Computed values

In the lab, Cu2Sc2Sr3O5Se2 (I4/mmm) shows a band gap of 2.9 eV.
Task: estimate the HSE06 result for Cu2Sc2Sr3O5Se2 in I4/mmm.
Answer: theoretical energy band gap 2.71 eV

Task: estimate the HISS+SOC result for YLaCN2O2 in P3m1 (5 GPa).
Answer: theoretical Eg^dir 5.720 eV

Q: What does r2SCAN give for Al3GaIn4Sb8 in P-4m2?
A: The formation energy is -0.24 eV atom⁻¹.

Task: estimate the HSE03 result for Zr2Hf in P6/mmm ((0001) biaxial strain, ε = -1%).
Answer: mean density of states in a window of roughly ±0.2 eV centred on EF 0.566 states/eV per atom, mean magnitude of the group velocity on the Fermi surface 3.803 10⁵ m/s, energy relative to the unstrained structure 3.461 meV per atom and direction-averaged in-plane stress σip (positive for tension) -2.524 GPa

Q: What does HSE06 give for hexagonal RhB?
A: The volume per atom is 10.0 A^3/atom.

Q: What does PET-OMAD-S (machine-learned potential) give for CdAl2Se4 in I-42m?
A: The formation energy is -0.76 eV atom⁻¹.

Q: What does DD-RSH-CAM+SOC give for TaLaCa2O6 in R-3?
A: The theoretical energy band gap is 6.69 eV.

Task: estimate the r2SCAN result for Hg3AuCa in I4mm.
Answer: volume per atom 24.8 A^3/atom

Task: estimate the HSE06 result for PdKCsH2 in I4mm.
Answer: theoretical Eg^dir 2.039 eV

In experiments on MoTe2 (P63/mmc), the highest zone-centre phonon is 290 cm⁻¹ (micro-Raman).
Q: What does r2SCAN+rVV10 give for 2H-MoTe2 in P63/mmc (remark: without LO-TO splitting)?
A: The maximum zone-center phonon frequency (no LO-TO splitting) is 292 1/cm.

Q: What does GFN1-xTB (tight binding) give for InAl2BAs4 in R3m?
A: The volume per atom is 20.6 A^3/atom.

As measured, unstrained InN (wurtzite, P63mc) has a hole mobility of 30 cm²/(V s) (300 K).
Task: estimate the PBEsol on HSE06 bands + SOC result for InN in F-43m ((001) biaxial strain, ε = +0.8%) (remark: doubtful).
Answer: μh,⊥ (⊥ to strained plane, T = 300 K) 160.3 cm²/Vs

Task: estimate the PBEsol result for AlCuSc2 in Amm2.
Answer: theoretical energy band gap 0.00 eV

As measured, unstrained Ag3PS4 (Pmn21) has a volume of 21.32 Å³/atom (diffraction).
Task: estimate the CAM-B3LYP result for Ag3PS4 in P-43m (+1% biaxial strain in the (111) plane).
Answer: volume per atom 22.8 A^3/atom

Task: estimate the r2SCAN result for FeTa5 in P4/mmm ((100) biaxial strain, ε = -1.2%) (remark: without LO-TO splitting).
Answer: maximum zone-center phonon frequency (no LO-TO splitting) 235 1/cm

Task: estimate the HSE06 result for CdLiPTe4 in I-4 (-0.8% uniaxial strain parallel to [110]) (remark: without LO-TO splitting).
Answer: maximum zone-center phonon frequency (no LO-TO splitting) 374 1/cm

Task: estimate the HSE06+D3(BJ) result for Sc2GeTe4 in R-3m.
Answer: theoretical energy band gap 0.00 eV

Task: estimate the TM result for CoTlCl3 in P63/mmc ((10-10) biaxial strain, ε = -2.4%).
Answer: magnetic moment per atom 0.57 μ_B/atom

Task: estimate the r2SCAN result for ordered Mg0.5Zn0.5O in P-6m2.
Answer: volume per atom 11.2 A^3/atom

Task: estimate the HSE06 result for Cd6Te3S2Se in Cm.
Answer: volume per atom 30.7 A^3/atom

Q: What does TPSS give for Ba2NiLi in R3m (remark: doubtful: it includes the strain energy of another functional's geometry)?
A: The formation energy is 0.12 eV atom⁻¹.

Q: What does N12 give for ZrHfSi in P4/nmm (remark: without LO-TO splitting)?
A: The maximum zone-center phonon frequency (no LO-TO splitting) is 353 1/cm.

Task: estimate the HSE06 result for Hf2PdPt3 in P4mm.
Answer: mean density of states in a window of roughly ±0.2 eV centred on EF 0.451 states/eV per atom

Task: estimate the PBEsol result for HfRh2Zn in Fm-3m.
Answer: bulk resistivity at room temperature 14.1 micro-ohm cm

Task: estimate the MACE-MPA-0 (machine-learned potential) result for HfScNO2 in I212121.
Answer: lowest zone-center optical phonon frequency (negative if imaginary) -33.51 1/cm

Q: What does MACE-MPA-0 (machine-learned potential) give for LiGeP2 in I-42d?
A: The lowest zone-center optical phonon frequency (negative if imaginary) is 82.78 1/cm.

Q: What does r2SCAN give for Zn4HgSeTe4 in Cm?
A: The formation energy is -0.52 eV atom⁻¹.

Measurements on unstrained AlCuO2 (R-3m) find a static permittivity of 5.5 (single crystal, along c, polarized infrared reflectance).
Task: estimate the LDA result for delafossite AlCuO2 in R-3m ((10-10) biaxial strain, ε = +1%).
Answer: εs 9.6

In the lab, Ca2SiO4 (β (larnite), P21/c) shows a formation enthalpy of -2255 kJ/mol, or -3.339 eV/atom (298.15 K).
Task: estimate the PBEsol result for K2NiF4-type Ca2SiO4.
Answer: formation energy -3.06 eV atom⁻¹

Q: What does PBEsol+D3(BJ)-ATM give for ordered Al0.75In0.25O in Amm2?
A: The average high-frequency dielectric constant is 4.596 and the mean long-wavelength refractive index is 2.144.

Task: estimate the r2SCAN result for AlTa in Cmcm (remark: doubtful).
Answer: mean magnitude of the group velocity on the Fermi surface 5.184 10⁵ m/s

Q: What does HISS give for SrLaAuSTe2 in Cmcm (+1.6% biaxial strain in the (001) plane)?
A: The theoretical energy band gap is 1.69 eV.